Calculated properties

formula	space group	system	method	volume [Å³/atom]	experiment
Zn$_{2}$CdCa$_{3}$N$_{2}$As$_{2}$	Pm, no. 6	-	PBEsol	18.1	-
InNF	C2/m, no. 12	-	rVV10	20.8	-
Hf$_{3}$N$_{2}$	R$\bar{3}$c, no. 167	-	MACE-MPA-0 (machine-learned potential)	14.0	-
Ga$_{3}$PAs$_{2}$	C2/m, no. 12	C2/m order with 50% unlike pairs	PBEsol	17.9	-
Zr$_{4}$TiHfSi$_{4}$	P4/m, no. 83	-1% biaxial strain in the (001) plane	HSE06	17.8	-
epsilon-FeSi	-	-	HISS	10.3	-
HgLi$_{2}$SiSe$_{4}$	Ama2, no. 40	-	HSE06	24.4	-
Cu2HgSiSeS2Te	Cm	-	HSE06	22.5	-
Ti$_{6}$O	P$\bar{3}$1c, no. 163	-2% biaxial strain in the (0001) plane	r2SCAN	14.8	unstrained Ti6O (P-31c): volume 15.49 Å³/atom (diffraction)
ZrBa$_{2}$GeO$_{6}$	I4/mmm, no. 139	-	rigid-ion Morse (force field)	13.2	-
Nb$_{2}$WGe$_{2}$Si$_{4}$	C2/m, no. 12	+2% uniaxial strain along [001]	PBEsol	14.8	-
Sb$_{2}$STe$_{2}$	Cm, no. 8	at 6 GPa	LDA	24.8	-